Computed values

| Formula | Space group | Case | experiment | Functional | Remark | Result |
|---|---|---|---|---|---|---|
| IrCu$_2$ intermetallic | No. 12 | - | - | optB88-vdW | - | heat of formation 0.17 eV atom⁻¹ |
| silicon phosphide | No. 160 | - | - | PBEsol on HSE06 bands+SOC | - | isotropically averaged electron mobility μ$_e$ at room temperature 407.8 cm2/V·s; in-plane (basal) electron mobility at room temperature 511.5 cm2/V·s; c-axis electron mobility at room temperature 200.5 cm2/V·s; hole mobility μ$_h$ at room temperature (averaged over directions) 248.8 cm2/V·s; μ$_h$ in the basal plane at room temperature 93.99 cm2/V·s; μ$_h$ along c at room temperature 558.4 cm2/V·s |
| CGe$_3$Si$_2$SnTa | No. 8 | - | - | GGA-PBEsol | - | heat of formation 0.40 eV atom⁻¹ |
| BaSrLaRuO6 | R3 | +1.5% uniaxial strain along [11-20] | - | MACE-MPA-0 (machine-learned potential) | not the ground state | total energy per atom referenced to zero strain 1.226 meV per atom; uniaxial stress (+ tensile, − compressive) 1.642 GPa |
| MgYCu$_4$ intermetallic | No. 216 | - | - | MS-B86bl | - | heat of formation -0.25 eV atom⁻¹ |
| Cu2NiSnO4 | P2/m | - | - | vdW-DF-cx | doubtful: it includes the strain energy of another functional's geometry | heat of formation -0.98 eV atom⁻¹ |
| MgGeO3 | P21/m | +1.2% biaxial strain in the (001) plane | unstrained MgGeO3 (R-3): highest zone-centre phonon = 719 cm⁻¹ (powder, 293 K, Raman spectroscopy) | HSE06+D3 | without LO-TO splitting | top zone-centre optical mode 872 cm^-1 |
| aluminum antimonide | No. 194 | +2% biaxial (0001) strain at constant perpendicular cell length | - | GGA-PBEsol | - | mean nearest-neighbour distance 2.885 Å; distance from antimony to the closest atom in its first coordination shell 2.885 Å; longest Sb–X distance (X = first-shell neighbor) 2.885 Å |
| Zn4Hg2Se4TeS | Cm | - | - | optB88-vdW | - | heat of formation -0.48 eV atom⁻¹ |
| Ti2ZnN | P63/mmc | +2% biaxial strain in the (0001) plane | - | TM | - | atomic volume 13.3 Å³/atom |
| Hf2ZrS2Te4 | C2/m | - | - | r2SCAN+D3(BJ) | - | mass per unit volume 6.609 g cm⁻³; mean nearest-neighbour distance 2.733 Å; unit-cell edge length a 15.05 Å; b lattice parameter 3.860 Å; c-axis lattice parameter 9.277 Å; angle between the a and c axes of the conventional cell 107.5 deg |
| elpasolite AlCs$_2$F$_6$K | - | - | - | GGA-PBEsol | - | atomic volume 17.2 Å³/atom |
| SrYZn intermetallic | No. 139 | - | - | PET-OMAD-S (machine-learned potential) | - | atomic volume 30.8 Å³/atom |
| Cu$_2$HfSe$_3$ (copper hafnium selenide) | No. 12 | - | - | GGA-PBEsol | - | calculated bandgap energy 0.37 eV |
| SrNiIn$_3$ intermetallic | No. 42 | - | - | r2SCAN+rVV10 | doubtful | average DOS within approximately ±0.4 eV of the Fermi level 0.495 states/eV per atom |
| ClCsF$_6$ | No. 166 | uniaxially strained by +1% along [11$\bar{2}$0] | - | PET-MAD-S 1.6+D3(BJ) (machine-learned potential) | - | atomic volume 17.1 Å³/atom |
| RbNa2CuO2 | I4/mmm | - | - | GGA-PBEsol | - | mass per unit volume 3.730 g cm⁻³; mean nearest-neighbour distance 2.179 Å; unit-cell edge length a 4.616 Å; average distance from the Rb site to its 22 nearest neighbors 3.418 Å |
| CsNaZnS$_2$ (cesium sodium zinc sulfide) | No. 15 | - | - | SevenNet-0 (machine-learned potential) | - | lowest zone-centre optic mode frequency (negative when imaginary) 36.55 cm^-1 |
| CaPb2SnTe4 | P4/mmm | -2.4% biaxial strain in the (001) plane | - | GGA-PBEsol | - | total energy per atom referenced to zero strain 16.35 meV per atom; avg. in-plane stress (+ = tension) -3.593 GPa |
| C$_3$NTi$_4$V$_4$ | No. 107 | - | - | r²SCAN | - | heat of formation -0.87 eV atom⁻¹ |
| nickel monoaluminide | No. 59 | - | - | OFR2 | - | average DOS within approximately ±0.2 eV of the Fermi level 0.575 states/eV per atom; mean Fermi velocity ⟨v$_F$⟩ 4.436 10⁵ m/s |
| Ba$_4$MgTe$_5$ (barium magnesium telluride) | No. 166 | - | - | r2SCAN+D3(BJ) | - | calculated lowest direct bandgap 2.339 eV |
| M'-yttrium tantalate | - | - | optical gap = 5.1 eV (at an unstated temperature, from absorption and luminescence, on a powder) | optB88-vdW | - | calculated bandgap energy 4.14 eV |
| LaMg intermetallic | No. 63 | - | - | HSE06 | doubtful: it relaxed to a cell whose proportions differ from the given one's by over 8%; without LO-TO splitting | top zone-centre optical mode 236 cm^-1 |